Simulation summary

LiLu$_2$ZnIn$_2$ (space group P$\bar{6}$m2)
functional: PBE
ρ$_{calc}$: 8.110 g/cc
mean nearest-neighbor separation: 2.889 angstrom
length of lattice vector a: 4.719 angstrom
lattice constant c: 6.920 angstrom
mean distance d$_{avg}$ of the 14 nearest atoms from the Lu site: 3.261 angstrom

baddeleyite-type TiO2 (space group P21/c), +1% biaxial strain in the (100) plane
functional: PET-MAD-S 1.6 (machine-learned potential)
remark: doubtful
volume: 10.3 Å^3/atom
experimental value: unstrained TiO2 (P21/c): volume 8.68 Å³/atom (diffraction)

Sn$_2$Ge$_2$Se$_5$S$_3$, 2D form, under an in-plane biaxial strain of -1.2%
functional: PBEsol
strain energy: 3.542 meV atom⁻¹
average in-plane stress σ$_{2D}$ (+ tensile, − compressive): -1.217 N/m

PtCo3Ge2Si2 (space group Amm2)
functional: MACE-MPA-0 (machine-learned potential)
E$_{form}$: -0.27 eV/atom

Mo6CaS8 (space group R-3), -0.8% uniaxial strain along [0001]
functional: PET-OMat-S (machine-learned potential)
strain energy: 0.395 meV atom⁻¹
uniaxial normal stress (compression negative): -1.010 GPa

W3MoS3Se5 (space group P3m1), -1% uniaxial strain along [11-20]
functional: SevenNet-l3i5+D3(BJ) (machine-learned potential)
strain energy: 0.800 meV atom⁻¹
uniaxial normal stress (compression negative): -1.338 GPa

GeSi3 (space group P3m1), -0.8% uniaxial strain along [0001]
functional: Tersoff (force field)
frequency of the lowest Γ-point optical mode (negative values denote imaginary frequencies): 142.4 cm^-1

cubic perovskite BiAlO$_3$, P = 6 GPa
functional: r2SCAN+D3(BJ)
calculated E$_{gap}$: 2.23 eV

MoSTe (space group R3m)
functional: PBE+D3(BJ)
bulk modulus K: 60 GPa

GeSiO$_4$ (space group P6$_3$), (0001) in-plane biaxial strain of -1%
functional: PBE
length of lattice vector a: 5.080 angstrom
lattice constant c: 8.977 angstrom
ρ$_{calc}$: 2.727 g/cc
mean nearest-neighbor separation: 1.645 angstrom
minimum first-shell distance around Si: 1.615 angstrom
maximum distance from Si to its first-shell neighbors: 1.635 angstrom

VSe2, sheet, +2% biaxial strain in its plane
functional: HSE06
remark: doubtful: the run may have ended in a false, metastable or unconverged electronic or spin state
calculated E$_{gap}$: 0.67 eV

CdZnSeS (space group Pmm2)
functional: PBE
remark: doubtful
average electronic part of the relative permittivity: 6.955